DFT results

At the r2SCAN+rVV10 level, monoclinic FeN2F2 (C2/m) shows a dE_g/dP of -5.2 meV/GPa, a calculated ∂E_g/∂(ln V) of 0.08 eV, a calculated dE_g^dir/d ln V of 0.04 eV, a logarithmic derivative of the magnetic moment with respect to volume of 0.00 and a bulk modulus under hydrostatic loading of 16.3 GPa.
At the DFT (r2SCAN) level, tetragonal ThNCl (P4/nmm) shows a dE_g/dP of -48.3 meV/GPa, a calculated ∂E_g/∂(ln V) of 4.12 eV, a calculated dE_g^dir/d ln V of 3.79 eV and a bulk modulus under hydrostatic loading of 85.2 GPa.
At the DFT (r2SCAN) level, orthorhombic Tl2Ba2O5 (Pnma) shows a dE_g/dP of -72.9 meV/GPa, a calculated ∂E_g/∂(ln V) of 5.75 eV, a calculated dE_g^dir/d ln V of 5.75 eV and a bulk modulus under hydrostatic loading of 78.8 GPa.
According to r2SCAN+rVV10, triclinic GeSbF5 (P1) has a dE_g/dP of 15.6 meV/GPa, a calculated ∂E_g/∂(ln V) of -0.25 eV, a calculated dE_g^dir/d ln V of -0.25 eV and a bulk modulus under hydrostatic loading of 16.3 GPa.
According to r2SCAN+rVV10, monoclinic CuIn5Se8 (C2) has a dE_g/dP of 22.6 meV/GPa, a calculated ∂E_g/∂(ln V) of -0.81 eV, a calculated dE_g^dir/d ln V of -0.81 eV and a bulk modulus under hydrostatic loading of 35.8 GPa.
At the r2SCAN+rVV10 level, monoclinic C12H8Cu2N4S3 (P2/c) shows a dE_g/dP of 23.2 meV/GPa, a calculated ∂E_g/∂(ln V) of -0.35 eV, a calculated dE_g^dir/d ln V of -0.35 eV and a bulk modulus under hydrostatic loading of 15.0 GPa.
According to DFT (r2SCAN), tetragonal RbAlF4 (P4/mbm) has a dE_g/dP of 114 meV/GPa, a calculated ∂E_g/∂(ln V) of -5.90 eV, a calculated dE_g^dir/d ln V of -6.47 eV and a bulk modulus under hydrostatic loading of 51.6 GPa.
At the DFT (r2SCAN) level, barytocalcite BaCa(CO3)2 shows a dE_g/dP of -4.2 meV/GPa, a calculated ∂E_g/∂(ln V) of 0.26 eV, a calculated dE_g^dir/d ln V of 0.43 eV and a bulk modulus under hydrostatic loading of 60.5 GPa. In the lab, it shows a bulk modulus of 57 GPa (barytocalcite, monoclinic, single crystal, 300 K, high-pressure single-crystal and powder XRD).
According to DFT (r2SCAN), monoclinic Ru2SbAs3 (Pm) has a dE_g/dP of -2.7 meV/GPa, a calculated ∂E_g/∂(ln V) of 0.40 eV, a calculated dE_g^dir/d ln V of -0.85 eV and a bulk modulus under hydrostatic loading of 148 GPa.
According to r2SCAN+rVV10, monoclinic CaBi2O4 (C2/m) has a dE_g/dP of -15.9 meV/GPa, a calculated ∂E_g/∂(ln V) of 0.82 eV and a bulk modulus under hydrostatic loading of 51.4 GPa.
According to r2SCAN+U, hexagonal Li8CoO6 (P63cm) has a dE_g/dP of -8.0 meV/GPa, a calculated ∂E_g/∂(ln V) of 0.64 eV, a calculated dE_g^dir/d ln V of 0.43 eV, a logarithmic derivative of the magnetic moment with respect to volume of 0.02 and a bulk modulus under hydrostatic loading of 79.9 GPa.
At the DFT (r2SCAN) level, triclinic CsNa3TiO4 (P-1) shows a dE_g/dP of 92.0 meV/GPa, a calculated ∂E_g/∂(ln V) of -4.28 eV, a calculated dE_g^dir/d ln V of -4.32 eV and a bulk modulus under hydrostatic loading of 46.5 GPa.
According to DFT (r2SCAN), cubic TlBa2SbO6 (Fm-3m) has a dE_g/dP of 84.6 meV/GPa, a calculated ∂E_g/∂(ln V) of -11.3 eV, a calculated dE_g^dir/d ln V of -11.3 eV and a bulk modulus under hydrostatic loading of 133 GPa.
At the DFT (r2SCAN) level, zircon-type ScAsO4 (I41/amd) shows a dE_g/dP of 34.1 meV/GPa, a calculated ∂E_g/∂(ln V) of -5.38 eV, a calculated dE_g^dir/d ln V of -5.38 eV and a bulk modulus under hydrostatic loading of 158 GPa.
At the DFT (r2SCAN) level, orthorhombic ScNbO4 (Cmmm) shows a dE_g/dP of 6.8 meV/GPa, a calculated ∂E_g/∂(ln V) of -1.33 eV, a calculated dE_g^dir/d ln V of -1.38 eV and a bulk modulus under hydrostatic loading of 196 GPa.
According to DFT (r2SCAN), Ca2RuF8 (C2/m) has a dE_g/dP of -3.5 meV/GPa, a calculated ∂E_g/∂(ln V) of 0.26 eV, a calculated dE_g^dir/d ln V of 0.20 eV, a logarithmic derivative of the magnetic moment with respect to volume of 0.05 and a bulk modulus under hydrostatic loading of 72.8 GPa.
At the r2SCAN+U level, tetragonal KCoO2 (P4/nmm) shows a dE_g/dP of 1.2 meV/GPa, a calculated ∂E_g/∂(ln V) of -0.08 eV, a calculated dE_g^dir/d ln V of -0.30 eV, a logarithmic derivative of the magnetic moment with respect to volume of 0.07 and a bulk modulus under hydrostatic loading of 71.8 GPa.
According to r2SCAN+rVV10, triclinic BaV2O2F8 (P-1) has a dE_g/dP of -26.5 meV/GPa, a calculated ∂E_g/∂(ln V) of 0.96 eV, a calculated dE_g^dir/d ln V of 0.83 eV and a bulk modulus under hydrostatic loading of 36.1 GPa.
At the DFT (r2SCAN) level, tetragonal LaGaO2S (P4mm) shows a dE_g/dP of 60.4 meV/GPa, a calculated ∂E_g/∂(ln V) of -6.12 eV, a calculated dE_g^dir/d ln V of -6.12 eV and a bulk modulus under hydrostatic loading of 101 GPa.
According to DFT (r2SCAN), tetragonal Sr4Al6CrO16 (I-4m2) has a dE_g/dP of -12.5 meV/GPa, a calculated ∂E_g/∂(ln V) of 1.17 eV, a calculated dE_g^dir/d ln V of 1.17 eV and a bulk modulus under hydrostatic loading of 93.8 GPa. Experimentally, Sr4Al6CrO16 (sodalite type) has a bulk modulus of 78 GPa.
According to DFT (r2SCAN), tetragonal Hf3Pt4Bi2Sb2 (I-42m) has a dE_g/dP of 26.6 meV/GPa, a calculated ∂E_g/∂(ln V) of -3.20 eV, a calculated dE_g^dir/d ln V of -5.12 eV and a bulk modulus under hydrostatic loading of 120 GPa.
According to DFT (r2SCAN), monoclinic BaGa2GeO6 (C2/c) has a dE_g/dP of 31.8 meV/GPa, a calculated ∂E_g/∂(ln V) of -2.08 eV, a calculated dE_g^dir/d ln V of -2.78 eV and a bulk modulus under hydrostatic loading of 65.3 GPa.
According to DFT (r2SCAN), orthorhombic Li3AuS2 (Ibam) has a dE_g/dP of -77.0 meV/GPa, a calculated ∂E_g/∂(ln V) of 3.24 eV, a calculated dE_g^dir/d ln V of 3.36 eV and a bulk modulus under hydrostatic loading of 42.1 GPa.
According to DFT (r2SCAN), triclinic AgBi6O4(PO4)4 (P-1) has a dE_g/dP of -4.6 meV/GPa, a calculated ∂E_g/∂(ln V) of 0.31 eV, a calculated dE_g^dir/d ln V of 1.82 eV and a bulk modulus under hydrostatic loading of 66.6 GPa.